Li1 Rb1 S1 in P4/nmm, no. 129, point defect P(S) by the study of a defect (r2SCAN+rVV10, against HSE06's band edges) => defect formation energy E_f (EF at midgap, most favorable chemical potentials) 1.07 eV
Cs1 F7 Sn1 Zr1 in P-1, no. 2 by r2SCAN => volume 18.0 Å³ per atom
1.25 µm of AlGa3As3P, doped to 1e15 cm⁻³ by diode avalanche simulation with ionisation coefficients from HSE06-matched PBE bands and PBE phonons => breakdown voltage (BV) 50.7 V
Ag1 Te3 in P4/mmm, no. 123 by r2SCAN+rVV10 => formation energy 0.01 eV per atom
I1 Ir2 Sr2 in P-6m2, no. 187, face: (0 0 1) by PBEsol, with faces that a learned potential relaxed and DFT didn't => E_f (5 nm NP, from slabs relaxed by MLIP, not DFT) -0.560 eV per atom
GaAs, doped with 10^20.45 cm⁻³ Zn, grown at 900 °C with anion share 0.65 by HSE (33% exact exchange) defect energies in mass action => log10 p (cm^-3) 20.37, decimal logarithm of the solubility in atoms per cubic centimetre 20.19, supersaturation Δμ 0.117 eV
Rh2Ga3 in P-3m1, (01-11) surface by PET-MAD, on a structure that it relaxed and DFT didn't => adsorption energy of atomic carbon with the structure optimized and evaluated by a machine-learning potential 3.33 eV, adsorption energy E_ads of CH3 (structure optimized and energy computed with a machine-learning interatomic potential) 0.63 eV, difference in adsorption energies (C minus CH3) from geometry optimisation with a machine-learned force field 2.70 eV
As2 Cd1 F13 H1 in P21/c, no. 14 by HSE06 => calculated Eg (direct) 7.01 eV
Ca1 Zn2 in Imma, no. 74 by r2SCAN => formation energy -0.33 eV per atom; vs expt.: formation enthalpy = -22.5 kcal/mol (298 K)
WS2 containing 10^20.7 Nb atoms/cm³, grown at 900 °C and anion richness 0.75 (0 = anion-poor, 1 = anion-rich) by VASP (PBEsol with hybrid band edges) => log10 p (cm^-3) 20.70, supersaturation Δμ 0.264 eV
Ta1 Tc1 in Pm-3m, no. 221 by PBE => volume 16.2 Å³ per atom; vs expt.: volume = 15.96 Å³/atom (diffraction)
As2 O7 Ti1 in C2, no. 5 by r2SCAN => density 4.06 g/cm3, energy relative to competing phases 6 meV per atom, cohesive energy 4.92 eV per atom
Ga3 Li1 O5 in C2/m, no. 12 by r2SCAN => formation energy -2.02 eV per atom
H6 La1 Li2 Na1 in Fm-3m, no. 225 by PBE => density 3.09 g/cm3, energy relative to competing phases 21 meV per atom, cohesive energy 2.63 eV per atom
Rh1 Ta1 Te2 in P3m1, no. 156 by r2SCAN => calculated Eg (direct) 0.81 eV
dichloro(methyl)silane (300 °C) by B3LYP-D3(BJ) saddle energies with OrbMol vibrations in transition-state theory and a hole-coating simulation => log10 hole-coating exposure (Pa·s) 1.39